Calculated properties

| Formula | Space group | Case | Method | Remark | Result | experimental value |
|---|---|---|---|---|---|---|
| InOY₃ | Pm3̄m | cadmium at the indium position, 1/8 substitution | WC | - | average DOS within approximately ±0.4 eV of the Fermi level 0.556 states/eV per atom | - |
| GeRh₂SiSr | Cmme | arsenic at the silicon position, 1/6 substitution | HSE | - | average DOS within approximately ±0.4 eV of the Fermi level 0.399 states/eV per atom | - |
| AuBi2Sb | R-3m | neutral Sb vacancy, 28-atom cell, from the pure elements | HSE | doubtful: it includes the strain energy of another functional's geometry | ΔE_f 0.40 eV | - |
| Sc2S3 | Fddd | Br substituting for S (site 2 of 2), 1 in 24 | r²SCAN | - | calculated largest E_g near the Fermi energy 1.438 eV; calculated HOMO-LUMO gap 0.000 eV | undoped Sc2S3 (Fddd): band gap = 2.53 eV (powder, diffuse reflection spectroscopy) |
| GeN₄SiZr | I2₁2₁2₁ | bismuth at the germanium position, 1/4 substitution | vdW-DF2 | doubtful | M_tot per cell 0.280 μ_B; largest local magnetic moment (spin contribution) 0.052 μ_B | - |
| Ca₂O₆SbSc | P2₁/c | (010) slab, 8.5 Å slab | GGA-PBEsol | - | E_vac − E_CBM 3.92 eV | - |
| FeGa₅Ru₄ | P4/mmm | (110) slab, 8.4 Å slab | GGA-PBEsol | - | average DOS within approximately ±0.2 eV of the Fermi level 0.906 states/eV per atom; spin polarization around the Fermi energy -3.20 %; largest local magnetic moment (spin contribution) 2.397 μ_B | - |
| Mg2Ga | P-62m | (10-10) surface, 9.4 Å film | PBEsol+D3(BJ) | - | calculated VBM–CBM gap 0.00 eV | - |
| CsGeBrI2 | P1 | neutral Br interstitial, 30-atom cell, from the pure elements | r²SCAN | doubtful | ΔE_f 0.01 eV | - |
| Ag₅La₄Sr | - | (110) thin film, approximately 8 Å thick | r²SCAN | - | calculated VBM–CBM gap 0.00 eV | - |
| CuNi₂Ru | P4/mmm | (110) slab, 7.3 Å slab | GGA-PBEsol | - | workfunction 4.99 eV | - |
| indium bismuthide | P6̄m2 | - | r2SCAN+SOC | - | cell volume per atom 30.0 Å3/atom | InBi (P4/nmm): volume = 29.88 Å³/atom (diffraction) |